La2Ni4InPb (Pmm2) (1 + 1 superlattice) was studied in GGA-PBEsol, where its computed band gap equals 0.00 eV.
Within HISS, Ti₂Rh (C2/m) is found to have a computed band gap of 0.00 eV. Experiment gives Ti2Rh (phase not stated) a band gap of 0 eV (a metal, no gap).
Within GGA-PBEsol, Heusler TiCo₂Sn is found to have a computed band gap of 0.00 eV.
A two-dimensional crystal of PbAt₂ (two layers, turned 180°, At over a deeper At) was studied in HSE06 hybrid DFT, where its computed band gap equals 2.49 eV.
Within HSEsol, Cu₂AlGaTe₄ (I4̄) (1 + 1 superlattice) is found to have a computed band gap of 1.56 eV. Experimentally, Cu2AlGaTe4 (alloy, I-42d) has a band gap of 1.42 eV (nanostructure).
Within r2SCAN meta-GGA, BaSrSn2N4 (P2221) (2 + 2 superlattice) is found to have a computed band gap of 1.75 eV.
BaMg₂AuCd (I4mm) was studied in HSE06 hybrid DFT, where its computed band gap equals 0.00 eV.
Within HSE06 hybrid DFT, Pb3SnSeSTe2 (Pm) (2 + 2 superlattice) (remark: doubtful: the cells may differ in a second way, such as a distortion that only some of them made, so their differences needn't come from the stated change) is found to have a computed band gap of 0.84 eV.
Mg₂SiAl₂ (P2/m) was studied in HSE06 hybrid DFT, where its computed band gap equals 0.00 eV.
Within HSE06 hybrid DFT, Ba3PtPd4Au4 (C2/m) (1 + 1 superlattice) is found to have a computed band gap of 0.00 eV.
KBaSb (P6₃/mmc) was studied in HSEsol, where its computed band gap equals 0.73 eV.
Within DFT-LDA, HfTaO4 (P2/m) is found to have a computed band gap of 0.00 eV.